Simulation summary

K2ZrBr4Cl2 (C2/m)
functional: r²SCAN+rVV10
me*[010]: 1.1 m0
me*[001]: 1.7 m0

Y2MgNi4Sn3 (P-4m2)
functional: r2SCAN
volume: 19 Å3/atom

CuBeCr4S8 (F-43m)
functional: r2SCAN
unscreened plasma energy of the conduction electrons: 1.20 eV
lowest bulk plasmon energy: 21.04 eV
solar absorptance at zero transmittance: 70 %
daylight transmission at 10 nm thickness: 46 %
average interband ε₂ between 800 and 2500 nm: 3.5

CsSrZnCl5 (C2/c)
functional: r²SCAN + SOC
r2SCAN Eg w/ SOC: 5.35 eV

CaRuO3 (Pnma)
functional: r2SCAN
reflectance (λ = 450 nm): 29 %
reflectance (λ = 550 nm): 24 %
reflectance (λ = 633 nm): 18 %
reflectance (λ = 650 nm): 17 %

Ca3Mn2Ge3O12 (I41/a)
functional: r²SCAN+U
shortest Ge–O distance: 1.74 angstrom
shortest Mn–O distance: 1.92 angstrom
shortest Ca–O distance: 2.34 angstrom

Ge5Si11 (Cm)
functional: r2SCAN
electron density-of-states effective mass: 1.2 m0
Nc at 300 K: 3.3e+19 per cm³
energy difference between the first and second conduction bands: 0.02 eV
hole eff. mass: 0.29 m0
m*_DOS,h: 0.59 m0
Nv at 300 K: 1.1e+19 per cm³

YZrBi (I4/mmm)
functional: r²SCAN+rVV10
maximum spin moment within an atomic sphere: 0.34 μB

Co2Rh (C2/m)
functional: r2SCAN
average Co Bader charge: 0.18 e
average Rh Bader charge: -0.36 e

PdPt2Au (R-3m)
functional: r2SCAN
enthalpy of formation: 0.0 eV/atom

CaRhGa (P4/nmm)
functional: r2SCAN
unscreened plasma energy of the conduction electrons: 2.34 eV
minimum unscreened plasma energy over polarizations: 1.23 eV
lowest bulk plasmon energy: 12.00 eV
LSPR quality factor −ε′/ε″ (λ = 633 nm): 0.11
solar absorptance at zero transmittance: 44 %
daylight transmission at 10 nm thickness: 31 %

CaC2 (Immm)
functional: r2SCAN
volume: 16 Å3/atom
observed: CaC2 (P-1): volume 16.32 Å³/atom (diffraction)